Relaxed structures from a DFT study of interstitial Mn in GeSe (Pnma)

They can include metastable forms and reference structures, such as a clean host or a free molecule. Learned potentials proposed many of the starting structures, and made any amorphous part.

A periodic cell (24 Ge, 1 Mn and 24 Se atoms, charge -2, net moment 3 μB), relaxed in DD-RSH-CAM:
49
Lattice="0 -3.7969 -9.0978 0 -11.3908 0 -10.9665 0 -4.5489" pbc="T T T"
Ge -9.778 -10.405 -13.107
Se -9.199 -4.656 -11.629
Se -9.448 -12.376 -11.542
Se -9.421 -8.443 -11.41
Ge -6.924 -8.478 -10.855
Ge -6.699 -4.663 -10.885
Ge -7.013 -12.213 -10.848
Ge -1.526 -8.643 -9.711
Ge -10.618 -4.842 -9.717
Se -3.965 -12.455 -9.308
Se -4.015 -8.706 -9.344
Se -3.848 -4.803 -9.297
Se -7.077 -6.522 -9.222
Se -7.148 -2.811 -9.172
Se -7.349 -10.326 -9.105
Ge -9.443 -6.677 -8.533
Ge -9.488 -2.95 -8.434
Ge -9.786 -10.348 -8.326
Ge -4.347 -10.577 -7.67
Ge -4.218 -6.293 -7.287
Ge -4.197 -3.248 -7.35
Se -1.817 -6.874 -7.018
Se -1.75 -2.776 -7.041
Se -1.896 -10.501 -6.883
Se -9.257 -12.267 -6.724
Se -9.227 -4.772 -6.708
Se -9.4 -8.619 -6.471
Ge -6.71 -12.249 -6.225
Ge -6.815 -8.445 -6.176
Ge -6.732 -4.694 -6.048
Mn -2.189 -4.787 -5.596
Ge -1.461 -12.394 -5.266
Ge -1.584 -8.605 -5.186
Se -3.895 -12.477 -4.574
Se -7.042 -10.375 -4.528
Ge -9.589 -10.325 -4.489
Se -3.984 -8.579 -4.51
Se -7.275 -6.623 -4.453
Se -7.158 -2.731 -4.463
Se -4.256 -4.862 -4.233
Ge -9.66 -2.852 -4.113
Ge -4.177 -10.531 -2.917
Ge -4.231 -2.885 -2.725
Ge -4.234 -6.75 -2.411
Se -1.694 -6.713 -2.377
Se -1.678 -10.508 -2.309
Se -1.718 -2.943 -2.319
Ge -1.34 -1.032 -0.659
Ge -1.488 -8.568 -0.617

A periodic cell (24 Ge, 1 Mn and 24 Se atoms, charge -3), relaxed in DD-RSH-CAM:
49
Lattice="0 -3.7969 -9.0978 0 -11.3908 0 -10.9665 0 -4.5489" pbc="T T T"
Ge -9.547 -14.121 -13.039
Ge -9.568 -6.664 -12.917
Se -8.937 -12.27 -11.423
Ge -6.561 -8.93 -11.357
Se -9.275 -4.631 -11.366
Se -9.057 -8.502 -11.251
Ge -6.465 -12.508 -10.808
Ge -6.891 -4.515 -10.519
Mn -5.329 -10.518 -10.063
Ge -1.221 -4.78 -9.57
Se -3.727 -8.62 -9.119
Se -7.048 -6.518 -9.062
Se -3.687 -4.806 -9.112
Se -3.68 -12.25 -9.027
Se -7.207 -2.646 -8.956
Se -7.12 -10.329 -8.473
Ge -9.508 -6.521 -8.529
Ge -10.273 -2.713 -8.176
Ge -10.29 -10.337 -8.084
Ge -4.133 -6.676 -7.474
Ge -4.104 -2.758 -7.274
Ge -3.965 -10.544 -7.176
Se -1.529 -2.922 -6.894
Se -9.344 -4.663 -6.763
Ge -6.863 -12.125 -6.73
Se -1.449 -10.363 -6.744
Ge -6.81 -8.602 -6.714
Se -9.339 -8.324 -6.711
Se -1.624 -6.676 -6.675
Se -9.433 -12.242 -6.603
Ge -6.817 -4.553 -6.334
Ge -1.44 -12.381 -5.155
Se -3.856 -12.488 -5.136
Ge -1.394 -4.665 -5.082
Ge -1.405 -8.535 -4.964
Se -7.112 -10.382 -4.757
Se -7.167 -2.672 -4.644
Se -3.902 -8.576 -4.514
Se -7.006 -6.337 -4.517
Se -3.914 -4.791 -4.499
Ge -9.452 -6.546 -3.95
Ge -5.209 -10.575 -3.066
Ge -5.271 -3.052 -3.011
Ge -3.96 -6.725 -2.887
Se -1.505 -6.64 -2.288
Se -1.577 -2.814 -2.291
Se -1.554 -10.424 -2.131
Ge -1.265 -4.694 -0.605
Ge -1.17 -8.474 -0.536

A periodic cell (24 Ge, 1 Mn and 24 Se atoms, charge -3, net moment 4 μB), relaxed in DD-RSH-CAM:
49
Lattice="0 -3.7969 -9.0978 0 -11.3908 0 -10.9665 0 -4.5489" pbc="T T T"
Ge -9.582 -14.099 -13.069
Ge -9.693 -6.585 -13.062
Se -9 -12.248 -11.411
Ge -6.737 -8.697 -11.368
Se -9.186 -8.411 -11.356
Se -9.26 -4.644 -11.439
Ge -6.598 -12.591 -10.76
Ge -6.904 -4.659 -10.613
Mn -5.268 -10.425 -9.919
Ge -1.205 -4.775 -9.569
Se -3.609 -8.53 -9.044
Se -7.141 -6.565 -8.979
Se -3.66 -4.83 -9.034
Se -3.612 -12.407 -8.942
Se -7.178 -2.719 -8.9
Se -7.286 -10.206 -8.453
Ge -9.603 -6.545 -8.481
Ge -10.289 -2.728 -8.185
Ge -10.422 -10.354 -8.063
Ge -3.941 -6.69 -7.291
Ge -3.964 -2.94 -7.217
Ge -3.897 -10.776 -6.914
Se -1.402 -2.939 -6.872
Ge -6.924 -12.108 -6.776
Se -1.392 -10.401 -6.79
Se -1.406 -6.715 -6.791
Se -9.362 -4.673 -6.753
Ge -6.943 -8.487 -6.683
Se -9.471 -12.242 -6.623
Se -9.475 -8.325 -6.642
Ge -6.829 -4.583 -6.387
Ge -1.282 -12.384 -5.166
Ge -1.221 -4.778 -5.104
Se -3.705 -12.48 -5.03
Ge -1.308 -8.543 -5.013
Se -7.157 -10.351 -4.759
Se -3.682 -4.743 -4.673
Se -7.243 -2.641 -4.749
Se -3.781 -8.616 -4.618
Se -6.95 -6.276 -4.441
Ge -9.438 -6.53 -3.998
Ge -3.914 -6.647 -3.171
Ge -5.38 -10.605 -3.021
Ge -5.546 -2.79 -2.986
Se -1.547 -6.66 -2.295
Se -1.567 -2.807 -2.284
Se -1.64 -10.436 -2.139
Ge -1.2 -4.697 -0.615
Ge -1.158 -8.518 -0.53

A periodic cell (24 Ge, 1 Mn and 24 Se atoms, charge -2, net moment 1 μB), relaxed in DD-RSH-CAM:
49
Lattice="0 -3.7969 -9.0978 0 -11.3908 0 -10.9665 0 -4.5489" pbc="T T T"
Ge -9.751 -10.446 -13.09
Ge -9.83 -14.22 -13.038
Se -9.344 -8.464 -11.51
Se -9.284 -4.717 -11.443
Se -9.454 -12.282 -11.292
Ge -6.767 -4.679 -10.767
Ge -7.076 -12.341 -10.557
Ge -5.861 -8.543 -10.448
Ge -1.441 -12.392 -9.632
Se -3.884 -4.806 -9.275
Se -3.919 -12.516 -9.208
Se -7.087 -10.412 -9.01
Se -7.079 -6.469 -9.01
Se -7.315 -2.816 -8.989
Se -3.843 -8.558 -8.854
Ge -9.57 -6.522 -8.681
Ge -9.674 -10.392 -8.627
Ge -9.88 -2.813 -8.452
Ge -4.229 -2.998 -7.538
Ge -4.106 -10.415 -7.035
Se -9.438 -8.421 -6.976
Ge -4.106 -6.752 -6.964
Se -1.545 -6.572 -6.98
Se -9.437 -12.235 -6.864
Se -1.563 -10.611 -6.932
Se -9.395 -4.704 -6.809
Se -1.732 -2.915 -6.755
Ge -6.975 -8.454 -6.49
Ge -6.859 -12.34 -6.395
Ge -6.812 -4.699 -6.298
Ge -0.562 -8.503 -5.568
Se -3.683 -8.629 -5.169
Ge -1.375 -12.36 -5.093
Ge -1.299 -4.811 -5.139
Se -7.348 -10.359 -4.757
Se -7.245 -6.653 -4.586
Se -3.851 -4.843 -4.597
Se -7.178 -2.784 -4.603
Se -3.857 -12.33 -4.416
Ge -9.688 -2.788 -4.121
Mn -5.583 -8.691 -3.589
Ge -4.114 -2.904 -2.922
Ge -4.253 -6.497 -2.744
Ge -4.112 -10.62 -2.318
Se -1.618 -10.444 -2.347
Se -1.802 -6.68 -2.216
Se -1.661 -2.938 -2.217
Ge -1.313 -4.818 -0.557
Ge -1.349 -0.921 -0.578

A periodic cell (24 Ge, 1 Mn and 24 Se atoms, charge -2, net moment 5 μB), relaxed in DD-RSH-CAM:
49
Lattice="0 -3.7969 -9.0978 0 -11.3908 0 -10.9665 0 -4.5489" pbc="T T T"
Ge -9.724 -10.418 -13.096
Ge -9.771 -14.177 -13.01
Se -9.321 -8.472 -11.536
Se -9.311 -4.67 -11.381
Se -9.391 -12.253 -11.304
Ge -5.611 -8.34 -10.612
Ge -6.868 -4.66 -10.54
Ge -7.025 -12.283 -10.446
Ge -1.543 -12.436 -9.711
Ge -1.328 -8.679 -9.571
Se -3.871 -4.874 -9.258
Se -3.962 -12.577 -9.223
Se -7.136 -10.29 -9.047
Se -3.807 -8.57 -8.882
Se -7.37 -2.773 -8.85
Se -7.264 -6.411 -8.799
Ge -9.633 -10.353 -8.652
Ge -9.698 -6.497 -8.519
Ge -9.956 -2.733 -8.375
Ge -4.176 -3.049 -7.524
Se -1.529 -6.612 -7.056
Se -1.507 -10.649 -6.993
Ge -4.054 -10.425 -7.012
Ge -4.045 -6.73 -7.022
Se -9.495 -8.479 -6.9
Se -9.504 -12.179 -6.782
Se -1.664 -2.93 -6.835
Se -9.52 -4.651 -6.704
Ge -6.948 -12.265 -6.355
Ge -7.021 -8.409 -6.419
Ge -6.955 -4.687 -6.43
Ge -0.539 -8.612 -5.626
Se -3.685 -8.68 -5.255
Ge -1.313 -12.418 -5.17
Ge -1.241 -4.839 -5.236
Se -3.784 -4.879 -4.778
Se -7.315 -10.323 -4.665
Se -7.24 -6.591 -4.62
Se -7.203 -2.737 -4.628
Se -3.811 -12.434 -4.49
Ge -9.665 -2.719 -4.129
Mn -5.442 -8.723 -3.48
Ge -3.93 -3.045 -3.037
Ge -4.295 -6.391 -2.791
Ge -4.15 -10.873 -2.419
Se -1.708 -10.499 -2.408
Se -1.895 -6.652 -2.203
Se -1.573 -2.986 -2.184
Ge -1.347 -0.935 -0.593

A periodic cell (24 Ge, 1 Mn and 24 Se atoms, charge -2, net moment 3 μB), relaxed in DD-RSH-CAM:
49
Lattice="0 -3.7969 -9.0978 0 -11.3908 0 -10.9665 0 -4.5489" pbc="T T T"
Se -9.447 -12.377 -11.592
Se -9.255 -4.644 -11.578
Se -9.299 -8.54 -11.472
Ge -7.008 -12.241 -10.855
Ge -6.842 -8.564 -10.887
Ge -6.721 -4.701 -10.909
Ge -10.842 -5.049 -9.798
Ge -1.489 -12.316 -9.663
Ge -1.433 -8.567 -9.655
Ge -1.44 -4.797 -9.67
Se -3.997 -12.334 -9.274
Se -7.141 -6.593 -9.316
Se -3.979 -4.748 -9.214
Se -7.131 -2.827 -9.176
Se -7.373 -10.374 -9.123
Se -3.885 -8.541 -9.142
Ge -9.507 -6.795 -8.597
Ge -9.489 -3.021 -8.456
Ge -9.825 -10.405 -8.354
Ge -4.305 -10.449 -7.571
Ge -4.307 -2.907 -7.484
Ge -4.439 -6.176 -7.207
Se -1.834 -2.754 -7.025
Se -9.31 -12.406 -6.823
Se -1.844 -10.483 -6.812
Se -1.264 -6.893 -6.815
Se -9.11 -4.89 -6.836
Se -9.449 -8.699 -6.479
Ge -6.859 -8.513 -6.257
Ge -6.761 -12.324 -6.25
Ge -6.597 -4.737 -6.093
Mn -2.421 -4.916 -5.862
Ge -1.453 -12.408 -5.218
Ge -1.416 -8.66 -5.06
Se -7.079 -10.44 -4.587
Se -3.885 -12.404 -4.538
Se -3.901 -8.494 -4.493
Se -7.185 -6.689 -4.525
Se -7.152 -2.728 -4.46
Ge -9.635 -10.341 -4.437
Se -4.261 -4.799 -4.232
Ge -9.686 -6.614 -4.106
Ge -9.658 -2.841 -4.053
Ge -4.246 -10.443 -2.919
Ge -4.238 -2.809 -2.704
Ge -4.205 -6.708 -2.505
Se -1.672 -6.647 -2.318
Se -1.736 -2.882 -2.274
Se -1.751 -10.482 -2.211

A periodic cell (24 Ge, 1 Mn and 24 Se atoms, net moment 3 μB), relaxed in DD-RSH-CAM:
49
Lattice="0 -3.7969 -9.0978 0 -11.3908 0 -10.9665 0 -4.5489" pbc="T T T"
Ge -9.754 -14.22 -13.054
Se -9.263 -12.31 -11.424
Se -9.161 -8.504 -11.368
Se -9.333 -4.712 -11.425
Ge -6.877 -12.257 -10.667
Ge -6.951 -4.735 -10.682
Ge -6.705 -8.473 -10.585
Ge -1.248 -8.618 -9.604
Ge -1.216 -4.876 -9.569
Ge -1.224 -12.32 -9.52
Se -3.751 -4.811 -9.19
Se -3.734 -12.458 -9.113
Se -3.737 -8.644 -9.071
Se -7.227 -2.805 -8.996
Se -7.147 -10.296 -8.869
Se -7.093 -6.636 -8.839
Ge -9.683 -10.373 -8.457
Ge -9.65 -6.614 -8.469
Ge -9.718 -2.833 -8.448
Ge -4.08 -10.57 -7.405
Ge -4.042 -6.717 -7.432
Ge -4.075 -2.975 -7.443
Se -1.516 -6.667 -6.894
Se -1.562 -2.994 -6.895
Se -9.281 -12.321 -6.813
Se -1.582 -10.526 -6.801
Se -9.364 -8.46 -6.775
Se -9.299 -4.718 -6.785
Ge -6.833 -8.339 -6.598
Ge -6.788 -12.391 -6.359
Ge -6.78 -4.667 -6.243
Ge -1.202 -12.506 -5.208
Ge -1.168 -8.524 -5.221
Ge -1.228 -4.822 -5.131
Se -7.306 -10.367 -4.832
Se -3.679 -12.64 -4.688
Se -3.658 -8.498 -4.687
Se -7.057 -6.621 -4.64
Se -3.696 -4.856 -4.51
Se -7.096 -2.772 -4.549
Ge -9.502 -6.585 -4.017
Ge -9.568 -2.864 -3.999
Mn -3.375 -10.584 -3.262
Ge -5.889 -10.438 -2.925
Ge -4.036 -6.775 -2.886
Ge -4.038 -2.961 -2.869
Se -1.571 -6.721 -2.192
Se -1.564 -2.951 -2.21
Se -1.223 -10.481 -2.043

A periodic cell (24 Ge, 1 Mn and 24 Se atoms, net moment 5 μB), relaxed in DD-RSH-CAM:
49
Lattice="0 -3.7969 -9.0978 0 -11.3908 0 -10.9665 0 -4.5489" pbc="T T T"
Ge -9.856 -14.259 -13.063
Se -9.467 -12.299 -11.43
Se -9.101 -8.5 -11.412
Se -9.364 -4.686 -11.433
Ge -6.961 -4.67 -10.738
Ge -6.632 -8.422 -10.646
Ge -7.237 -12.471 -10.541
Ge -1.179 -4.822 -9.57
Se -3.686 -4.796 -9.167
Se -3.638 -12.446 -9.099
Se -7.15 -10.457 -9.119
Se -3.695 -8.658 -9.081
Se -7.33 -2.882 -8.874
Se -6.987 -6.728 -8.74
Ge -9.748 -10.442 -8.48
Ge -9.553 -6.651 -8.52
Ge -9.848 -2.887 -8.303
Ge -4.022 -10.566 -7.395
Ge -3.976 -6.72 -7.449
Ge -4.029 -2.951 -7.436
Se -9.331 -8.529 -6.858
Se -1.455 -6.649 -6.924
Se -9.289 -12.31 -6.767
Se -1.534 -10.516 -6.808
Se -1.557 -2.957 -6.822
Ge -6.797 -8.383 -6.651
Se -9.31 -4.801 -6.727
Ge -6.781 -12.313 -6.254
Ge -6.779 -4.674 -6.253
Ge -1.107 -8.519 -5.242
Ge -1.276 -12.449 -5.132
Ge -1.185 -4.831 -5.12
Se -3.556 -8.474 -4.754
Se -7.385 -10.287 -4.738
Se -6.986 -6.681 -4.684
Se -3.737 -12.573 -4.643
Se -3.667 -4.834 -4.553
Se -7.082 -2.768 -4.53
Ge -9.444 -6.55 -4.082
Ge -9.571 -2.844 -4.003
Mn -3.502 -10.473 -3.178
Ge -4.004 -6.776 -2.95
Ge -4.026 -2.971 -2.886
Ge -6.001 -10.271 -2.811
Se -1.538 -6.714 -2.249
Se -1.537 -2.913 -2.201
Se -1.262 -10.484 -2.116
Ge -1.15 -8.533 -0.49
Ge -1.223 -4.826 -0.544

A periodic cell (24 Ge and 24 Se atoms), relaxed in DD-RSH-CAM:
48
Lattice="0 -3.7969 -9.0978 0 -11.3908 0 -10.9665 0 -4.5489" pbc="T T T"
Se -9.312 -8.491 -11.454
Se -9.301 -12.29 -11.442
Se -9.316 -4.695 -11.444
Ge -6.834 -12.253 -10.819
Ge -6.837 -8.453 -10.824
Ge -6.843 -4.663 -10.828
Ge -1.304 -12.373 -9.597
Ge -1.297 -8.57 -9.602
Ge -1.306 -4.776 -9.596
Se -7.178 -2.775 -9.151
Se -3.791 -12.391 -9.054
Se -7.171 -10.362 -9.144
Se -3.786 -8.602 -9.054
Se -7.191 -6.567 -9.15
Se -3.792 -4.798 -9.057
Ge -9.639 -10.4 -8.538
Ge -9.658 -6.6 -8.518
Ge -9.64 -2.8 -8.524
Ge -4.145 -10.505 -7.374
Ge -4.156 -6.714 -7.396
Ge -4.16 -2.907 -7.389
Se -9.263 -12.289 -6.856
Se -9.265 -8.501 -6.854
Se -1.681 -6.675 -6.758
Se -9.276 -4.699 -6.849
Se -1.683 -2.883 -6.752
Se -1.668 -10.478 -6.744
Ge -6.787 -4.668 -6.259
Ge -6.778 -12.26 -6.239
Ge -6.772 -8.469 -6.25
Ge -1.321 -12.378 -5.072
Ge -1.312 -8.567 -5.079
Ge -1.31 -4.779 -5.079
Se -7.139 -10.368 -4.566
Se -7.135 -6.577 -4.577
Se -7.146 -2.785 -4.575
Se -3.784 -12.404 -4.462
Se -3.777 -8.596 -4.472
Se -3.778 -4.802 -4.476
Ge -9.63 -10.391 -4.022
Ge -9.618 -6.601 -4.034
Ge -9.631 -2.799 -4.038
Ge -4.121 -10.508 -2.793
Ge -4.115 -6.718 -2.802
Ge -4.121 -2.925 -2.786
Se -1.639 -10.48 -2.185
Se -1.633 -6.678 -2.183
Se -1.637 -2.879 -2.186

A periodic cell (24 Ge, 1 Mn and 24 Se atoms, net moment 5 μB), relaxed in HSE06:
49
Lattice="0 -3.7969 -9.0978 0 -11.3908 0 -10.9665 0 -4.5489" pbc="T T T"
Se -9.213 -12.281 -11.448
Se -9.208 -8.489 -11.429
Se -9.212 -4.717 -11.345
Ge -6.727 -8.533 -10.941
Ge -6.7 -4.615 -10.902
Ge -6.752 -12.262 -10.789
Ge -1.313 -8.519 -9.627
Ge -1.277 -4.766 -9.625
Ge -1.344 -12.451 -9.25
Se -6.808 -6.601 -9.32
Se -7.077 -10.348 -9.156
Se -3.812 -8.599 -9.165
Se -3.788 -4.684 -9.217
Se -3.875 -12.327 -9.073
Se -7.027 -2.79 -9.119
Ge -9.514 -10.392 -8.465
Ge -9.474 -2.802 -8.525
Mn -8.955 -6.651 -8.119
Ge -4.352 -6.618 -7.644
Ge -4.213 -10.441 -7.418
Ge -4.072 -2.862 -7.433
Se -1.534 -14.088 -7.155
Se -1.817 -6.562 -7.018
Se -9.113 -12.301 -6.863
Se -1.664 -10.369 -6.762
Se -9.13 -8.667 -6.66
Se -9.16 -4.552 -6.737
Ge -6.66 -12.253 -6.172
Ge -6.69 -8.552 -6.165
Ge -6.707 -4.595 -6.19
Ge -1.716 -8.341 -5.361
Ge -1.186 -12.409 -5.236
Ge -1.464 -4.768 -5.158
Se -7.064 -6.574 -4.565
Se -3.623 -12.403 -4.506
Se -3.933 -8.596 -4.494
Se -3.867 -4.824 -4.485
Se -6.999 -2.729 -4.466
Se -6.987 -10.409 -4.445
Ge -9.488 -10.439 -3.981
Ge -0.45 -6.744 -4.004
Ge -9.538 -6.584 -4.027
Ge -9.489 -2.779 -3.994
Ge -4.339 -6.669 -2.853
Ge -3.942 -10.566 -2.754
Ge -4.057 -2.897 -2.819
Se -1.582 -2.893 -2.246
Se -1.495 -10.373 -2.106
Se -1.855 -6.763 -2.079

A periodic cell (24 Ge, 1 Mn and 24 Se atoms, net moment 5 μB), relaxed in DD-RSH-CAM:
49
Lattice="0 -3.7969 -9.0978 0 -11.3908 0 -10.9665 0 -4.5489" pbc="T T T"
Se -9.213 -12.277 -11.443
Se -9.204 -8.488 -11.417
Se -9.205 -4.719 -11.333
Ge -6.708 -8.544 -10.959
Ge -6.677 -4.595 -10.918
Ge -6.74 -12.26 -10.781
Ge -1.306 -8.527 -9.615
Se -6.748 -6.598 -9.348
Ge -1.342 -12.447 -9.247
Se -7.072 -10.343 -9.15
Se -3.815 -8.602 -9.171
Se -3.778 -4.685 -9.223
Se -3.88 -12.337 -9.073
Se -7.017 -2.789 -9.107
Ge -9.524 -10.391 -8.459
Ge -9.478 -2.797 -8.523
Mn -8.942 -6.636 -8.179
Ge -4.375 -6.623 -7.652
Ge -4.239 -10.447 -7.423
Ge -4.078 -2.873 -7.431
Se -1.526 -14.098 -7.151
Se -1.82 -6.562 -7.025
Se -9.106 -12.299 -6.859
Se -1.676 -10.381 -6.77
Se -9.124 -8.663 -6.659
Se -9.15 -4.538 -6.726
Ge -6.644 -12.25 -6.162
Ge -6.681 -8.552 -6.162
Ge -6.689 -4.585 -6.182
Ge -1.735 -8.35 -5.369
Ge -1.167 -12.408 -5.232
Ge -1.485 -4.762 -5.157
Se -7.064 -6.573 -4.558
Se -3.619 -12.4 -4.509
Se -3.957 -8.607 -4.5
Se -3.89 -4.821 -4.491
Se -6.992 -10.405 -4.436
Se -6.993 -2.724 -4.448
Ge -9.504 -10.439 -3.974
Ge -0.484 -6.752 -4
Ge -9.551 -6.583 -4.024
Ge -9.497 -2.78 -3.989
Ge -4.381 -6.675 -2.859
Ge -4.057 -2.896 -2.814
Ge -3.943 -10.57 -2.745
Se -1.575 -2.902 -2.246
Se -1.483 -10.365 -2.112
Se -1.882 -6.767 -2.071
Ge -1.256 -0.966 -0.527

A periodic cell (24 Ge, 1 Mn and 24 Se atoms, atomic moments summing to 4.4 μB), relaxed in r2SCAN+rVV10:
49
Lattice="0 -3.7969 -9.0978 0 -11.3908 0 -10.9665 0 -4.5489" pbc="T T T"
Se -9.221 -12.275 -11.447
Se -9.217 -8.48 -11.429
Se -9.232 -4.712 -11.351
Ge -6.728 -8.529 -10.923
Ge -6.711 -4.627 -10.898
Ge -6.747 -12.252 -10.799
Ge -1.302 -8.518 -9.622
Se -6.834 -6.604 -9.293
Ge -1.352 -12.467 -9.247
Se -3.79 -4.707 -9.204
Se -3.889 -12.328 -9.066
Se -7.085 -10.347 -9.149
Se -3.807 -8.593 -9.138
Se -7.038 -2.785 -9.135
Ge -9.501 -2.792 -8.552
Ge -9.538 -10.377 -8.488
Mn -8.954 -6.649 -8.084
Ge -4.314 -6.626 -7.598
Ge -4.198 -10.441 -7.399
Ge -4.124 -2.876 -7.44
Se -1.571 -2.711 -7.124
Se -1.774 -6.572 -7.005
Se -9.14 -12.293 -6.884
Se -1.64 -10.388 -6.77
Se -9.198 -4.55 -6.761
Se -9.15 -8.658 -6.677
Ge -6.675 -12.246 -6.189
Ge -6.699 -8.547 -6.179
Ge -6.733 -4.595 -6.22
Ge -1.663 -8.366 -5.332
Ge -1.178 -12.405 -5.226
Ge -1.427 -4.76 -5.154
Se -7.07 -6.566 -4.577
Se -3.635 -12.392 -4.507
Se -6.996 -10.409 -4.455
Se -3.916 -8.589 -4.512
Se -3.843 -4.815 -4.514
Se -7.014 -2.729 -4.486
Ge -9.5 -10.429 -3.985
Ge -0.416 -6.728 -3.992
Ge -9.557 -6.576 -4.025
Ge -9.517 -2.778 -3.994
Ge -4.327 -6.663 -2.872
Ge -3.968 -10.551 -2.762
Ge -4.076 -2.9 -2.835
Se -1.59 -2.887 -2.252
Se -1.505 -10.37 -2.127
Se -1.827 -6.772 -2.061
Ge -1.269 -0.966 -0.535

A periodic cell (24 Ge, 1 Mn and 24 Se atoms, charge +3, atomic moments summing to 3.9 μB), relaxed in HSE06:
49
Lattice="0 -3.7969 -9.0978 0 -11.3908 0 -10.9665 0 -4.5489" pbc="T T T"
Ge -9.724 -14.323 -13.119
Se -9.302 -12.322 -11.505
Se -9.26 -8.519 -11.505
Se -9.278 -4.731 -11.423
Ge -6.84 -4.69 -10.731
Ge -6.732 -12.233 -10.625
Ge -6.568 -8.443 -10.59
Ge -1.46 -12.305 -9.579
Ge -1.475 -8.602 -9.635
Ge -1.446 -4.866 -9.536
Se -7.21 -2.782 -9.078
Se -3.914 -12.441 -9.047
Se -7.131 -10.351 -8.973
Se -3.944 -8.597 -9.025
Se -7.163 -6.562 -9.018
Se -3.901 -4.835 -8.928
Ge -9.642 -6.625 -8.531
Ge -9.654 -2.798 -8.489
Ge -9.61 -10.4 -8.445
Ge -4.246 -10.542 -7.398
Ge -4.133 -2.894 -7.269
Ge -4.126 -6.758 -7.227
Se -1.591 -10.479 -6.898
Se -1.533 -6.582 -6.89
Se -9.375 -4.711 -6.885
Se -9.324 -12.306 -6.822
Se -9.372 -8.467 -6.82
Se -1.55 -2.937 -6.845
Ge -6.82 -12.344 -6.298
Ge -6.873 -8.382 -6.326
Ge -6.846 -4.672 -6.258
Ge -0.444 -8.398 -5.586
Ge -0.456 -12.523 -5.528
Ge -1.272 -4.768 -5.093
Se -7.233 -10.375 -4.703
Se -7.249 -6.565 -4.59
Se -7.173 -2.804 -4.575
Se -3.966 -12.315 -4.461
Se -3.917 -8.629 -4.517
Se -3.752 -4.794 -4.537
Mn -2.135 -10.482 -4.414
Ge -9.727 -6.615 -4.118
Ge -9.647 -2.78 -4.075
Ge -5.091 -10.459 -3.155
Ge -4.164 -6.705 -2.868
Ge -4.194 -2.88 -2.86
Se -1.718 -6.705 -2.214
Se -1.72 -2.873 -2.18
Se -1.696 -10.497 -1.986

A periodic cell (24 Ge, 1 Mn and 24 Se atoms, charge +2, atomic moments summing to 4.6 μB), relaxed in HSE06:
49
Lattice="0 -3.7969 -9.0978 0 -11.3908 0 -10.9665 0 -4.5489" pbc="T T T"
Ge -9.769 -14.331 -13.101
Se -9.311 -12.324 -11.524
Se -9.273 -8.502 -11.505
Se -9.282 -4.739 -11.413
Ge -6.84 -4.711 -10.719
Ge -6.795 -12.233 -10.625
Ge -6.719 -8.496 -10.627
Ge -1.316 -12.277 -9.622
Ge -1.338 -4.849 -9.567
Se -3.786 -12.468 -9.153
Se -7.195 -2.795 -9.064
Se -7.223 -10.364 -8.98
Se -3.844 -8.607 -9.048
Se -7.174 -6.594 -9.01
Se -3.836 -4.827 -8.994
Ge -9.639 -6.623 -8.501
Ge -9.658 -2.823 -8.496
Ge -9.764 -10.423 -8.323
Ge -4.169 -10.586 -7.491
Ge -4.111 -2.885 -7.362
Ge -4.077 -6.759 -7.282
Se -9.361 -4.716 -6.866
Se -9.28 -12.367 -6.791
Se -1.562 -10.482 -6.817
Se -9.341 -8.44 -6.778
Se -1.517 -6.6 -6.796
Se -1.585 -2.94 -6.809
Ge -6.76 -12.367 -6.296
Ge -6.826 -8.382 -6.335
Ge -6.834 -4.68 -6.243
Ge -0.504 -12.471 -5.514
Ge -0.414 -8.399 -5.485
Ge -1.315 -4.753 -5.026
Se -7.288 -10.386 -4.739
Se -7.209 -6.571 -4.577
Se -7.164 -2.81 -4.569
Se -4.108 -8.601 -4.504
Se -3.796 -4.77 -4.526
Se -4.104 -12.308 -4.415
Mn -2.352 -10.444 -4.354
Ge -9.702 -6.614 -4.141
Ge -9.657 -2.759 -4.089
Ge -5.256 -10.436 -3.149
Ge -4.201 -6.676 -2.838
Ge -4.197 -2.88 -2.809
Se -1.731 -6.698 -2.28
Se -1.7 -2.846 -2.239
Se -1.331 -10.475 -2.073
Ge -1.384 -4.789 -0.615

A periodic cell (24 Ge, 1 Mn and 24 Se atoms, charge +1, atomic moments summing to 3.9 μB), relaxed in HSE06:
49
Lattice="0 -3.7969 -9.0978 0 -11.3908 0 -10.9665 0 -4.5489" pbc="T T T"
Se -9.254 -8.508 -11.611
Se -9.277 -12.272 -11.546
Se -9.305 -4.645 -11.542
Ge -6.815 -8.441 -10.853
Ge -6.876 -4.641 -10.891
Ge -6.824 -12.263 -10.842
Ge -1.489 -12.396 -9.585
Ge -1.514 -8.508 -9.562
Se -7.226 -10.368 -9.217
Se -7.313 -6.557 -9.23
Se -7.21 -2.748 -9.189
Se -3.916 -12.411 -9.022
Se -3.929 -8.565 -9.012
Se -3.802 -4.783 -9.045
Ge -9.772 -6.978 -8.93
Ge -9.688 -10.479 -8.644
Ge -9.653 -2.809 -8.537
Ge -4.134 -6.654 -7.35
Ge -4.159 -10.512 -7.338
Ge -4.115 -2.928 -7.334
Se -9.161 -8.595 -6.994
Se -9.28 -12.274 -6.914
Se -1.671 -10.455 -6.815
Se -1.661 -6.681 -6.799
Se -1.62 -2.873 -6.801
Se -9.083 -4.427 -6.721
Ge -6.63 -8.514 -6.356
Mn -10.42 -6.46 -6.441
Ge -6.776 -12.226 -6.314
Ge -6.589 -4.517 -6.222
Ge -1.299 -12.352 -5.138
Ge -1.384 -8.562 -5.116
Ge -1.311 -4.774 -5.134
Se -6.943 -6.591 -4.663
Se -3.753 -12.393 -4.551
Se -7.117 -10.342 -4.648
Se -3.874 -8.617 -4.615
Se -3.81 -4.755 -4.603
Se -7.023 -2.659 -4.525
Ge -9.604 -10.397 -4.155
Ge -9.531 -2.77 -4.228
Ge -9.353 -6.611 -4.043
Ge -4.541 -6.7 -3.103
Ge -4.188 -10.513 -2.893
Ge -4.156 -2.896 -2.877
Se -1.734 -10.441 -2.231
Se -1.706 -2.885 -2.216
Se -1.936 -6.672 -2.123
Ge -1.355 -0.95 -0.567
